Computed values

yellow-phase CsSnI3 (Pnma) by r²SCAN+rVV10 -> E_form -1.1 eV per atom
Al₇Zn₂V₃ (P4/mmm, No. 123) by DFT-r2SCAN -> E_form -0.3 eV per atom
Rh₂CdS₄ (Fd-3m, No. 227) by r²SCAN+rVV10 -> E_form -0.7 eV per atom
γ-LaB₃O₆ by DFT-r2SCAN -> E_form -3.0 eV per atom
NiMg₅Nd (Cmcm, No. 63) by DFT-r2SCAN -> E_form -0.1 eV per atom
tetragonal Cu₃DyBa₂O₆ by DFT-r2SCAN -> E_form -2.1 eV per atom
γ''-Ni₃Nb by DFT-r2SCAN -> E_form -0.3 eV per atom; vs experiment: Ni3Nb (Pmmn): formation enthalpy -127.2 kJ/mol (powder, calorimetry)
Sr2Ir (Fm-3m) by DFT-PBE -> E_form -0.1 eV per atom
cubic K2SiF6 (Fm-3m) by DFT-r2SCAN -> E_form -3.4 eV per atom; vs experiment: formation enthalpy -2956 kJ/mol (298.15 K, National Bureau of Standards evaluated thermochemical data)
PbCuTm (F-43m, No. 216) by DFT-r2SCAN -> E_form -0.5 eV per atom
Fe₄La₃Si₄ (I4/mmm, No. 139) by DFT-r2SCAN -> E_form -0.5 eV per atom
BiAgBa (P4/nmm, No. 129) by DFT-r2SCAN -> E_form -0.7 eV per atom